Calculated properties

formula & space group & case & theory & remark & formation energy from the elements [eV/atom] & experiment \\
\hline
monoclinic Na6H2Cl3F & Cm, No. 8 & - & HSE06 & - & -1.46 & - \\
phenacite-type Zn2GeO4 & - & - & PBEsol+D3(BJ) & doubtful: it includes the strain energy of another functional's geometry & -1.54 & - \\
trigonal intermetallic Mg4Pd2Ag3 & P-3m1, No. 164 & - & AM05 & doubtful: it includes the strain energy of another functional's geometry & -0.39 & - \\
trigonal rubidium sodium iridium bromide (Rb2NaIrBr6) & P-3m1, No. 164 & - & PBEsol & - & -1.27 & - \\
tetragonal Cd2BeSeTe2 & I-4m2, No. 119 & - & PET-OMat-S (machine-learned potential) & - & -0.45 & - \\
hexagonal lanthanum rhodium arsenide (La2RhAs2) & P6_3/mmc, No. 194 & - & rev-vdW-DF2 & doubtful: it includes the strain energy of another functional's geometry & -1.25 & - \\
Al2C & P-3m1 & - & OFR2 & doubtful: it includes the strain energy of another functional's geometry & -0.06 & - \\
trigonal barium yttrium platinum phosphide (BaYPt2P2) & P-3m1, No. 164 & - & WC & doubtful: it includes the strain energy of another functional's geometry & -1.28 & - \\
rhombohedral potassium sodium mercury arsenide (K2Na2HgAs2) & R-3m, No. 166 & - & LDA & doubtful: it includes the strain energy of another functional's geometry & -0.39 & - \\
orthorhombic Ag2GeSeTe2 & Cmc2_1, No. 36 & - & HSE06 & - & -0.18 & - \\
tetragonal intermetallic Ba2Pd4AuSn3 & P-4m2, No. 115 & - & r2SCAN & - & -0.70 & - \\
Pd6Cu2Ge & C2/m & - & HSE06 & doubtful: it includes the strain energy of another functional's geometry & -0.35 & - \\
Mn4PdNi5 & Pmmm & - & LDA & doubtful: it includes the strain energy of another functional's geometry & 0.18 & - \\
monoclinic magnesium cadmium selenide (MgCd2Se3) & Cc, No. 9 & - & PBEsol & - & -0.78 & - \\
triclinic ordered PtSe0.25S1.25Te0.5 & P1, No. 1 & - & BEEF-vdW & doubtful: it includes the strain energy of another functional's geometry & -0.30 & - \\
NiOsAl4B4 & P4/m & - & vdW-DF-cx & doubtful: it includes the strain energy of another functional's geometry & -0.23 & - \\
tetragonal intermetallic BaMg2PtAu & I4mm, No. 107 & - & vdW-DF3-opt1 & doubtful: it includes the strain energy of another functional's geometry & -0.73 & - \\
monoclinic SnMgGe2O7 & C2, No. 5 & - & SevenNet-0+D3(BJ) (machine-learned potential) & - & -1.97 & - \\
Sc3GeTe2 & C2/c & - & HSE06 & doubtful: it includes the strain energy of another functional's geometry & -1.25 & - \\
pseudobrookite-type TiGa2O5 & - & - & MACE-MPA-0 (machine-learned potential) & - & -2.43 & - \\
LaZrNi4Ga2 & P-6m2 & - & r2SCAN & - & -0.51 & - \\
cubic intermetallic Ba3Pd4Zn4 & I-43m, No. 217 & - & optB88-vdW & doubtful: it includes the strain energy of another functional's geometry & -0.52 & - \\
SrPt2Ge & P63/mmc & - & HSE06 & doubtful: it includes the strain energy of another functional's geometry & -0.82 & - \\
orthorhombic intermetallic Mg5Rh6Cu & Immm, No. 71 & - & r2SCAN & - & -0.36 & - \\
rhombohedral Sc2CF2 & R-3m, No. 166 & isolated sheet, 1-layer-thick film & r2SCAN+D3(BJ) & - & -2.69 & - \\
tetragonal intermetallic MgTiZn & P4/nmm, No. 129 & - & LDA & doubtful: it includes the strain energy of another functional's geometry & -0.09 & - \\
tetragonal vanadium tungsten nitride (V3W3N4) & P4mm, No. 99 & - & MS-B86bl & doubtful: it includes the strain energy of another functional's geometry & -0.51 & - \\
trigonal intermetallic Au4In3Sn3 & P3m1, No. 156 & - & revTPSS & doubtful: it includes the strain energy of another functional's geometry & -0.17 & - \\
tetragonal intermetallic ScPt2Zn & P4/mmm, No. 123 & - & LDA & doubtful: it includes the strain energy of another functional's geometry & -0.96 & - \\
Ba12AlZn2 & I4/m & - & r2SCAN & - & -0.08 & - \\
TiCu4 & Pnma & - & vdW-DF-cx & doubtful: it includes the strain energy of another functional's geometry & -0.09 & formation enthalpy -27.65 kJ/mol (calorimetry) \\
tetragonal tantalum phosphide (TaP) & I4_1md, No. 109 & - & HSE06 & doubtful: it includes the strain energy of another functional's geometry & -1.11 & - \\